Formula; Space group; System; Theory; Bulk modulus B_0 [GPa]; measured
Zr₂S₃Se; P3m1, no. 156; -; PET-OMat-S+D3(BJ) (machine-learned potential); 40; -
ZB gallium arsenide; -; -; PET-OMAD-S (machine-learned potential); 64; bulk modulus 78 GPa (single crystal, undoped, ultrasound)
ZnMn; Pm3̄m, no. 221; -; PET-OMat-S (machine-learned potential); 86; -
Sc₂Li₂SiGe₃O₁₂; P1, no. 1; -; MACE-MPA-0 (machine-learned potential); 101; -
NbAs; I41md; on the lattice of NbP; DFT (PBEsol); 265; NbAs (tetragonal, I41md): bulk modulus 179.6 GPa (powder, 300 K, high-pressure XRD)
Bi₂Mg₂Sr; P3̄m1, no. 164; with the lattice vectors of CaMg₂Bi₂; r2SCAN meta-GGA; 48; -
MgGeO₃ (magnesium metagermanate); Cm, no. 8; -; DFT (PBE); 107; MgGeO3 (ilmenite, R-3): bulk modulus 195 GPa (diamond-anvil powder XRD)
TiWMoAl; F-43m; -; DFT (PBE); 193; -